r2SCAN+rVV10 predicts that ScPt4Au [F-43m] has a formation energy of -0.61 eV per atom. In experiments on UTi2O6 (C2/m), the formation enthalpy is -2978 kJ/mol, or -3.429 eV per atom (for the composition U₀.₉₇Ti₂.₀₃O₆, at 298 K, by oxide melt solution calorimetry). optPBE-vdW gives UTi2O6 [C2/m] (remark: doubtful: it includes the strain energy of another functional's geometry) a formation energy of -3.37 eV per atom. LAK predicts that Y4NiPd2PtAs4 [Pm] (remark: doubtful: it includes the strain energy of another functional's geometry) has a formation energy of -1.16 eV per atom. PET-MAD-S 1.6 (machine-learned potential) gives Sn2PbGeSeTe3 [Pm] a formation energy of -0.30 eV per atom. DFT (PBEsol) gives MoBiO4 [Pnc2] a formation energy of -1.65 eV per atom. BEEF-vdW predicts that Hf2NiGeSi [C2/m] (remark: doubtful: it includes the strain energy of another functional's geometry) has a formation energy of -0.75 eV per atom. r2SCAN+SOC gives ordered Sn0.25Ge0.75 [Pmm2] (remark: doubtful: it includes the strain energy of another functional's geometry) a formation energy of 0.06 eV per atom. r2SCAN-L predicts that Na2ThAs2 [P-3m1] (remark: doubtful: it includes the strain energy of another functional's geometry) has a formation energy of -1.04 eV per atom.